First-principles data

Calculations on Ta2Se8I in I422, no. 97 with DFT-r2SCAN yield a calculated band-gap energy of 0.00 eV. Experiment gives it an optical gap of 0.25 eV (charge density wave state, full gap 2Delta, optical conductivity).
With HSE06@PBE, we obtain for LaYAl2S6 in R32 (-2.4% biaxial strain in the (0001) plane) a calculated band-gap energy of 2.40 eV.
Calculations on HfZrO4 in Pc with DFT-HSE06 yield a calculated band-gap energy of 5.63 eV.
Calculations on SnSi4C3Ge2 in P3m1, no. 156 with PW91 yield a calculated band-gap energy of 0.00 eV.
Calculations on wurtzite AlAs in P63mc with GW (G0W0@PBE) yield a calculated band-gap energy of 2.39 eV. Measurements on AlAs (phase not stated) find a band gap of 2.2 eV (at 0 or 4 K).
Calculations on HfZrTi4N6 in C2 (+2.25% shear strain between [001] and [010]) with DFT-PBEsol yield a calculated band-gap energy of 0.00 eV.
With DFT (LDA), we obtain for Bi2Pb2Se5 in P-3m1, no. 164 (-2% biaxial strain in the (0001) plane) a calculated band-gap energy of 0.43 eV.
With DFT-PBE, we obtain for YTaO4 in P-4m2 a calculated band-gap energy of 2.41 eV. In the lab, YTaO4 (phase not stated) shows an optical gap of 5.2 eV (luminescence excitation spectrum).
With r2SCAN+rVV10, we obtain for SbB7N8 in P-6m2, no. 187 (on the lattice of AlB7N8) a calculated band-gap energy of 0.00 eV.
With HSE06@PBE, we obtain for Be2TeSe in P-4m2, no. 115 a calculated band-gap energy of 2.61 eV.
Calculations on SnSSe in P-3m1 (on the lattice of ZrSSe) with HSEsol yield a calculated band-gap energy of 1.00 eV. Experimentally, SnSSe (alloy, P-3m1) has a band gap of 1.59 eV (nanostructure, diffuse reflectance).
With DFT-r2SCAN, we obtain for ZrAl2SrO6 in P4/mmm, no. 123 (at 2 GPa) a calculated band-gap energy of 2.13 eV.